Simulation summary

## Pd2V (No. 71)
LDA results
volume per atom: 14 Å3/atom
lab value: volume 14.18 Å³/atom (diffraction)

## TiMoC (P3m1)
PBEsol results
remark: doubtful: the cell is unstable against strain in DFT
elastic stiffness c11: 423.5 GPa
elastic stiffness c12: 160.8 GPa
elastic stiffness c13: 123.1 GPa
elastic stiffness c33: 415.8 GPa
elastic stiffness c44: 4.41 GPa

## NaCl-type hafnium carbide
LDA results
electronic density of states near the Fermi level (within about 0.2 eV): 0.143 states/eV per atom

## antifluorite potassium sulphide, uniaxial ε_[111] = +3%, ε_⊥ = 0
HSE06@PBE results
calculated energy gap: 3.3 eV